{"formula": "Pb5SnS4Se2", "sg": "C2/m", "case": "-1.5% uniaxial strain along [010]", "xc": "r2SCAN meta-GGA", "electron effective mass m* [m₀]": 0.15}
{"formula": "Sr2TlAsI2", "sg": "P-6m2", "xc": "DFT (PBE)", "remark": "doubtful: the gap is so narrow that the bands may be inverted", "electron effective mass m* [m₀]": 0.85}
{"formula": "SbCoS3", "sg": "P4mm", "case": "at 2.5 GPa", "xc": "DFT (PBEsol)", "ΔV/V [%]": -3.517}
{"formula": "LaFeGe", "sg": "P-62m", "case": "on the lattice of ScFeGe", "xc": "DFT (PBEsol)", "N(E) within ~0.2 eV of E_F [states/eV per atom]": 1.226, "spin polarization near the Fermi level [%]": -52.17, "highest spin moment of any atom [μ_B]": 1.142}
{"formula": "MgZn2S3", "sg": "P3m1", "xc": "r²SCAN0", "calculated energy gap [eV]": 4.5}
{"formula": "PdFe", "sg": "Pm-3m", "case": "using the CoFe cell parameters", "xc": "DFT (PBEsol)", "average nearest-neighbor distance [Å]": 2.434, "mean Pd-site bond distance (CN = 8) [Å]": 2.434}
{"formula": "Ta2W2Se5Te3", "sg": "P3m1", "xc": "DFT-LDA", "N(E) within ~0.4 eV of E_F [states/eV per atom]": 0.409}
{"formula": "Y2HfTiO7", "sg": "Cm", "case": "under an applied pressure of 5 GPa", "xc": "DFT (PBE)", "average volume per atom [Å³ per atom]": 12}
{"formula": "Au2AgInSn", "sg": "P-6m2", "xc": "DFT (PBEsol)", "density [g cm⁻³]": 11.22, "average nearest-neighbor distance [Å]": 2.787, "unit cell dimension a [Å]": 4.280, "c lattice constant [Å]": 13.72, "mean Ag-site bond distance (CN = 7) [Å]": 2.836}
{"formula": "ordered GaP0.625As0.375", "sg": "Pm", "case": "ε_biax = +0.5% in the (100) plane", "xc": "GLLB-SC", "calculated E_g^dir [eV]": 1.619}
{"formula": "Ca2TiRuO6", "sg": "Pmm2", "xc": "DFT (PBEsol)", "E_f [eV atom⁻¹]": -2.5}
{"formula": "ZrSnS4", "case": "two-dimensional crystal, +1% in-plane biaxial strain", "xc": "DFT (PBE)", "conduction band minimum below the vacuum level [eV]": 6.3}
{"formula": "RbC8", "sg": "P6/mmm", "case": "ε_biax = -2% in the (0001) plane", "xc": "DFT (PBEsol)", "remark": "doubtful", "total energy per atom referenced to zero strain [meV atom⁻¹]": 23.39}
{"formula": "ScAu2FeO4", "sg": "C2/m", "xc": "r2SCAN meta-GGA", "E_f [eV atom⁻¹]": -1.7}
{"formula": "WC-type VC", "case": "ε_biax = -1% in the (0001) plane", "xc": "MACE-MPA-0 (machine-learned potential)", "average volume per atom [Å³ per atom]": 9, "experiment": "unstrained VC (Fm-3m): volume 9.14 Å³/atom (diffraction)"}
{"formula": "L12 LaPd3", "sg": "Pm-3m", "case": "-3% biaxial strain in the (001) plane, other dimensions held", "xc": "DFT (PBE)", "remark": "without LO-TO splitting", "highest-frequency Γ mode without LO–TO splitting [cm⁻¹]": 178}